Computed values

Within CHGNet 0.3.0 (machine-learned potential), orthorhombic LaSmRh4Si4 (space group Cmmm) (+1% biaxial strain in the (010) plane) is found to have a cell volume per atom of 17.4 Å³/atom.

Within r²SCAN, LaSb (space group P4/mmm) is found to have a cell volume per atom of 30.5 Å³/atom. Experiment gives LaSb (Fm-3m) a volume of 34.35 Å³/atom (diffraction).

Within PBEsol, trigonal ordered In0.25Ga0.75P0.25Sb0.75 (space group P3m1) is found to have a cell volume per atom of 27.8 Å³/atom.

Within SevenNet-l3i5 (machine-learned potential), V3W3Sb2 (space group R32) is found to have a cell volume per atom of 15.9 Å³/atom.